How well do first-principles methods describe Tl3Cu4USe6 (P21/c)?

Volume. Calculations give 24.08 Å³/atom with r2SCAN meta-GGA. In the lab it is 23.15 Å³/atom (100 K, diffraction).